{"compound": "epsilon-Ag3Sn", "space_group": "Pmmn", "system": "+1% biaxial strain in the (100) plane", "lab value": "unstrained Ag3Sn (Pmmn): volume 18.49 Å³/atom (diffraction)", "method": "r2SCAN", "volume [A^3/atom]": 19.0}
{"compound": "monoclinic Ta2Nb7", "space_group": "#12", "system": "at 4 GPa", "method": "r2SCAN+rVV10", "volume [A^3/atom]": 17.5}
{"compound": "orthorhombic LaFeIrAsP", "space_group": "#21", "method": "PBEsol", "volume [A^3/atom]": 17.3}
{"compound": "tetragonal ZrPtGe2", "space_group": "#129", "system": "at 4 GPa", "method": "MACE-MPA-0 (machine-learned potential)", "volume [A^3/atom]": 17.2}